revTPSS gives Zr2Ti2C3N (R3m) (remark: doubtful: it includes the strain energy of another functional's geometry) an E_f of -1.2 eV per atom.

PBEsol gives a (111) film of TiH2 (about 10 Å thick, with F for the outermost H) a WF of 4.1 eV.

LDA gives the (100) surface of Sc4O3Se2S (C2) (8.8 Å film) (remark: doubtful: the cells may differ in a second way, such as a distortion that only some of them made, so their differences needn't come from the stated change) an EA of 4.6 eV.

HSE06@PBE gives a neutral Al vacancy (V_Al) in tetragonal γ-lithium aluminum oxide (supercell size: 32 atoms) a theoretical maximum gap around the Fermi energy of 4.080 eV, a theoretical energy gap between occupied and unoccupied states of 1.261 eV, a net μ_spin per cell of 3 μ_B and a largest local spin magnetic moment μ_spin of 0.373 μ_B.

PBE gives the (111) face of Cu3Au-type VPt₃ (t_film = 9.1 Å) a WF of 5.2 eV.

PBEsol gives the (110) face of aluminum antimonide (No. 63) (t_film = 8.4 Å) a mean density of states in a window of roughly ±0.2 eV centred on EF of 0.378 states/eV per atom.

PBE+D3(BJ) predicts that a two-dimensional structure of HfTiN₂Cl₂ (No. 25) (1L) (remark: doubtful) has an IP of 6.0 eV.

HSE06@PBE gives the (010) face of GaAlO₃ (No. 9) (t_film = 11.2 Å) an EA of 3.6 eV.

PBEsol predicts that the (110) surface of Ni2Cu3 (I4/mmm) (3.5 Å film) has a surface energy per unit area of 2.2 J/m².

SevenNet-0 (machine-learned potential) gives η2-AlCu (C2/m) a volume of 14 Å3/atom. In experiments on it, the volume is 14.03 Å³/atom (diffraction).

PBE gives neutral Li in an interstitial position (Liᵢ) in ordered Hf₀.₅Zr₀.₅O₂ (No. 11) (supercell size: 24 atoms) a maximum host-atom displacement of 0.317 angstrom.

r²SCAN gives AlBN₂ (No. 156) a theoretical Eg of 4.9 eV.

HSE06@PBE gives the (110) face of zinc-blende cadmium sulphide (t_film = 4.2 Å) an EA of 3.7 eV. When CdS (P63mc) is measured, the electron affinity is 4.5 eV (n-type).

PBEsol gives Ag at the Cu position (Ag_Cu) in Ni₃Cu₃Sn₂ (No. 187) (11.1% Ag substitution) an a-axis length of 5.362 angstrom, a lattice parameter c of 4.253 angstrom, a mean dopant-site bond length (CN = 12) of 2.701 angstrom and a ΔV/V (per-atom volumes) of 1.865 %.

r²SCAN gives a (111)-cut slab of NiAg₃ (ca. 9 Å thick, outermost silver exchanged for platinum) a mean density of states in a window of roughly ±0.2 eV centred on EF of 0.836 states/eV per atom, an electron spin polarization in an energy window around EF of -63.99 % and a largest local spin magnetic moment μ_spin of 0.986 μ_B.

HSE06@PBE predicts that GaBP₂ (No. 160) (remark: doubtful) has a theoretical maximum gap around the Fermi energy of 1.228 eV and a theoretical energy gap between occupied and unoccupied states of 1.228 eV.

MS2 predicts that a neutral Cs vacancy (V_Cs) (site 2 of 2) in Cs₃HF₂ (No. 71) (supercell size: 30 atoms) has a net μ_spin per cell of 1 μ_B and a largest local spin magnetic moment μ_spin of 0.088 μ_B.

PET-MAD-S 1.6 (machine-learned potential) gives GaBAsSb (No. 160) an E_f of 0.0 eV per atom.

r²SCAN gives As at the Ge position (As_Ge) in ordered Ta₃Sn₀.₅Ge₀.₅ (No. 200) (on 1 of 4 sublattice sites) (remark: doubtful) a mean density of states in a window of roughly ±0.4 eV centred on EF of 0.776 states/eV per atom.

revPBE gives the (112̄0) face of CdZnSeTe (No. 156) (t_film = 4.3 Å) an EA of 2.8 eV.

PBEsol predicts that a neutral C vacancy (V_C) in niobium subcarbide (No. 62) (24-site supercell, μ_C at the C-rich limit) has an E_f of 3.1 eV.

TPSS gives the (010) face of Sn₃SeTe₂ (No. 12) (t_film = 19.7 Å) a WF of 4.1 eV.

rev-vdW-DF2 gives NbMoSSe₃ (No. 156) (remark: doubtful) a mean density of states in a window of roughly ±0.4 eV centred on EF of 0.377 states/eV per atom.

PBEsol predicts that the (110) face of TiNbRu₂ (No. 225) (t_film = 8.7 Å) (remark: doubtful) has a mean density of states in a window of roughly ±0.2 eV centred on EF of 0.669 states/eV per atom.